WP [P-6m2], +3% biaxial strain in the (0001) plane, other dimensions held by GGA-PBE (remark: without LO-TO splitting) => ω$_{max}$(Γ) 368 cm⁻¹
SiO2 [P6422], -1.2% biaxial strain in the (11-20) plane by SevenNet-l3i5+D3(BJ) (machine-learned potential) => strain-induced change in total energy 2.530 meV atom⁻¹, average of the two in-plane principal stresses (tension taken as positive) -2.433 GPa
tetragonal Hf$_{5}$SiN$_{8}$ [I-4] by HSE06@PBE => calculated smallest valence-to-conduction band gap at the same k-point 2.720 eV
trigonal PtNiCu$_{3}$ intermetallic [P3m1] by EAM (force field) => min. optical phonon freq. at Γ (imag. as negative) 81.78 cm⁻¹
monoclinic InS (indium monosulfide) [C2/m], under biaxial strain of +1% in the (001) plane by rev-vdW-DF2 => conduction-band effective mass 0.26 mₑ [expt.: unstrained InS (orthorhombic, Pnnm): electron mass = 0.4 m_e]
rhombohedral hafnium tin sulfide (HfSn$_{3}$S$_{8}$) [R-3m] by GGA-PBE (remark: doubtful: it includes the strain energy of another functional's geometry) => formation energy from the elements -0.63 eV atom⁻¹
CdBe3F8 [C2/m] by GGA-PBEsol (remark: without LO-TO splitting) => ω$_{max}$(Γ) 739 cm⁻¹
HfZrO4 [Pc], +2% uniaxial strain along [010] by GGA-PBE => V/N 11.6 Å³/atom
tetragonal ordered Ge$_{0.5}$Si$_{0.5}$S$_{2}$ [I-4] by GGA-PBE => V/N 24.3 Å³/atom
HfSe$_{2}$ (hafnium diselenide), 2D sheet by GGA-PBE => average in-plane Young's modulus of the sheet 66.24 N/m
orthorhombic Ni$_{3}$In$_{3}$Sn$_{2}$ intermetallic [Pmm2] by r²SCAN => density of electronic states g(E) within roughly 0.2 eV on either side of the Fermi level 0.389 states/eV per atom
Ge2SSe [Amm2] by HSE => calculated VBM–CBM gap 0.88 eV [expt.: Ge2SSe (alloy, Pnma): band gap = 1.38 eV (polarised absorption and photoreflectance)]
rhombohedral LuYO$_{2}$F$_{2}$ [R3m] by SevenNet-0 (machine-learned potential) (remark: without LO-TO splitting) => ω$_{max}$(Γ) 473 cm⁻¹
HfZrV2O8 [C222] by PET-OMat-S (machine-learned potential) (remark: without LO-TO splitting) => ω$_{max}$(Γ) 807 cm⁻¹
epsilon-indium monoselenide, (0001) plane strained biaxially by -2.4%, remaining dimensions unchanged by DFT-LDA => calculated VBM–CBM gap 0.42 eV [expt.: unstrained InSe (P-6m2): band gap = 1.31 eV (4 K, near-band-edge photoluminescence peak)]
HfZrGe2O8 [C222] by MACE-MPA-0 (machine-learned potential) => min. optical phonon freq. at Γ (imag. as negative) 92.50 cm⁻¹
hexagonal MoN (molybdenum mononitride) [P6$_{3}$/mmc], under biaxial strain of -1% in the (0001) plane by LDA (VWN) => calculated VBM–CBM gap 0.00 eV [expt.: unstrained MoN (P63mc): band gap = 0 eV (a metal, no gap)]
hexagonal close-packed magnesium, under biaxial strain of -2.4% in the (11-20) plane by GGA-PBE => V/N 22.2 Å³/atom [expt.: unstrained Mg (P63/mmc): volume = 23.79 Å³/atom (diffraction)]
rutile TiO2 [P42/mnm], +0.75% biaxial strain in the (001) plane by Buckingham (force field) => V/N 10.2 Å³/atom [expt.: unstrained TiO2 (P42/mnm): volume = 10.41 Å³/atom (diffraction)]
orthorhombic aluminum lead niobium oxide (AlPb$_{2}$NbO$_{6}$) [Pmm2] by SevenNet-0+D3(BJ) (machine-learned potential) => formation energy from the elements -2.18 eV atom⁻¹
wurtzite GaAs [P63mc], +3.6% uniaxial strain along [0001], other dimensions held by GFN1-xTB (tight binding) => strain-induced change in total energy 10.65 meV atom⁻¹, uniaxial tensile stress (negative in compression) 3.758 GPa
trigonal cadmium zinc telluride (CdZn$_{5}$Te$_{6}$) [P3m1] by r²SCAN => single-crystal elastic constant C33 97.38 GPa, single-crystal elastic constant C44 18.04 GPa
Hf2N2S [P63/mmc], -3% biaxial strain in the (0001) plane by PET-OMat-S (machine-learned potential) (remark: without LO-TO splitting) => ω$_{max}$(Γ) 670 cm⁻¹
cubic MgAg$_{2}$In intermetallic [Fm-3m], in the unit cell of MgAg$_{2}$Cd by r²SCAN => density of electronic states g(E) within roughly 0.2 eV on either side of the Fermi level 0.194 states/eV per atom, average v$_{F}$ 14.70 10⁵ m/s
orthorhombic chromium hafnium zirconium nitride (Cr$_{3}$Hf$_{2}$ZrN$_{6}$) [Amm2], external pressure of 4 GPa by WC => density of electronic states g(E) within roughly 0.4 eV on either side of the Fermi level 0.309 states/eV per atom, spin polarization P close to the Fermi level 4.27 %, max. atomic spin moment m$_{s}$ 2.620 Bohr magnetons
Nd2CuO4 [I4/mmm] by GGA-PBE => calculated VBM–CBM gap 0.00 eV
cubic K$_{2}$SrNiN$_{6}$O$_{12}$ [Fm-3] by MACE-MPA-0 (machine-learned potential) => V/N 13.9 Å³/atom [expt.: volume = 13.18 Å³/atom (diffraction)]
layered perovskite Sr$_{2}$MoO$_{4}$ [I4/mmm] by PET-OMAD-S (machine-learned potential) => V/N 13.7 Å³/atom
hexagonal MoC (molybdenum monocarbide) [P6$_{3}$/mmc] by optB88-vdW => V/N 10.4 Å³/atom
rhombohedral ordered In$_{0.5}$Ga$_{0.5}$S [R3m], under biaxial strain of -1% in the (0001) plane by MACE-MPA-0+D3(BJ) (machine-learned potential) => strain-induced change in total energy 1.727 meV atom⁻¹, average of the two in-plane principal stresses (tension taken as positive) -1.186 GPa
LiNbS3 [R-3], -1.5% uniaxial strain along [1-100] by HSE06@PBE => calculated VBM–CBM gap 1.74 eV
tetragonal tantalum niobium oxide (TaNbO$_{5}$) [I4mm] by rSCAN => calculated VBM–CBM gap 1.59 eV